Computed values

PET-OMAD-S (machine-learned potential) predicts that tetragonal CoNb₂ (I4/mcm, tetragonal) (+3% (110) biaxial strain) (remark: without LO-TO splitting) has a highest phonon wavenumber at q = 0 (without LO–TO splitting) of 258 cm-1. r²SCAN gives monoclinic Cs₃Rb₅Te₄ (Pm, monoclinic) a calculated minimum vertical band gap of 2.179 eV. r²SCAN gives monoclinic Bi₂O₂Sr₂Te₃ (C2/m, monoclinic) a calculated minimum vertical band gap of 1.488 eV. r²SCAN gives B19 MoPt (uniaxially strained by -0.5% along [001]) a wavenumber of the lowest-lying optical phonon at the Brillouin zone centre (negative if imaginary) of 96.79 cm-1. HSE06 gives tetragonal dihafnium silicide (Hf₂Si) (I4/mcm, tetragonal) ((001)-plane biaxial strain: +2.4%, cell clamped out of plane) a wavenumber of the lowest-lying optical phonon at the Brillouin zone centre (negative if imaginary) of 94.94 cm-1. r2SCAN+D3(BJ) predicts that hexagonal Sb₂Te (P3̄m1, trigonal) has a volume per atom of 31.7 Å^3/atom. PBEsol gives Ti5WAu2 (P-4m2) a density of states N(E) averaged over approximately EF ± 0.2 eV of 0.751 states/eV per atom, a Hill-averaged shear modulus GH of 88.39 GPa, a Young's modulus E in the Hill approximation of 227.1 GPa, an elastic tensor component C11 of 324.4 GPa, an elastic tensor component C12 of 98.24 GPa and an elastic tensor component C13 of 98.26 GPa. r²SCAN gives MoAl5 (Amm2) a volume per atom of 15.4 Å^3/atom. Experiment gives MoAl5 (R-3c) a volume of 15.47 Å³/atom (diffraction). r²SCAN predicts that rhombohedral AuIrS₂ (R3̄m, rhombohedral) has a volume per atom of 19.2 Å^3/atom. PBEsol predicts that rhombohedral AlAs₃In₃P (R3m, rhombohedral) (uniaxially strained by -3% along [11̄00]) has a wavenumber of the lowest-lying optical phonon at the Brillouin zone centre (negative if imaginary) of 34.54 cm-1. PBEsol gives orthorhombic BO₂SeY (Cmc2₁, orthorhombic) a Hill-averaged shear modulus GH of 18.27 GPa, a Young's modulus E in the Hill approximation of 49.41 GPa, a ν (Hill average) of 0.352, a polycrystalline longitudinal sound velocity of 4.677 km s⁻¹, an aggregate shear-wave velocity VS of 2.233 km s⁻¹ and a ΘD (elastic) of 279.7 K. HSE06 predicts that Ti3NiRh2 (P4/mmm) has a K0 of 197 GPa. r²SCAN gives orthorhombic copper(I) chromite (CuCrO₂) (Cmcm, orthorhombic) a heat of formation of -1.76 eV/atom. Experimentally, CuCrO2 (delafossite 3R, R-3m) has a formation enthalpy of -670.8 kJ/mol, or -1.738 eV/atom (powder, 298 K, third-law analysis of literature emf data with measured heat capacity). r²SCAN gives tetragonal CaGe₂NiRh (I4̄m2, tetragonal) (fixed CaRhNiSi₂ cell) a density of states N(E) averaged over approximately EF ± 0.2 eV of 0.560 states/eV per atom. r²SCAN predicts that trigonal CrSe₄Te₂W₂ (P3m1, trigonal) (remark: not the ground state; doubtful: it includes the strain energy of another functional's geometry) has a heat of formation of -0.39 eV/atom. HSE06 predicts that triclinic HfO₆Pb₂Zr (P1, triclinic) (remark: without LO-TO splitting) has a highest phonon wavenumber at q = 0 (without LO–TO splitting) of 787 cm-1. r²SCAN predicts that rhombohedral BiLiMg (R3̄m, rhombohedral) (remark: doubtful) has an average electron effective mass of 0.09 m_0. PBEsol gives orthorhombic PdV₅ (Cmmm, orthorhombic) (uniaxially strained by -1.5% along [001]) a wavenumber of the lowest-lying optical phonon at the Brillouin zone centre (negative if imaginary) of 137.9 cm-1. PBEsol predicts that orthorhombic AlGaSe₂ (Pnma, orthorhombic) (remark: without LO-TO splitting) has a highest phonon wavenumber at q = 0 (without LO–TO splitting) of 406 cm-1. PET-MAD-S 1.6 (machine-learned potential) predicts that orthorhombic CuGeTe (Pmn2₁, orthorhombic) has a K0 of 70 GPa. PBEsol gives Ta4Nb3V (P4/mmm) a density of states N(E) averaged over approximately EF ± 0.2 eV of 1.483 states/eV per atom, a Hill-averaged shear modulus GH of 53.45 GPa, a Young's modulus E in the Hill approximation of 147.0 GPa, an elastic tensor component C11 of 279.6 GPa, an elastic tensor component C12 of 151.6 GPa and an elastic tensor component C13 of 155.7 GPa. r²SCAN gives orthorhombic Ba₂F₆Pb (Immm, orthorhombic) a volume per atom of 18.9 Å^3/atom. PBEsol gives orthorhombic Al₂GaLaPd (Imm2, orthorhombic) a volume per atom of 19.8 Å^3/atom. BLYP predicts that ZrCo2P2 (I4/mmm) has a volume per atom of 13.5 Å^3/atom.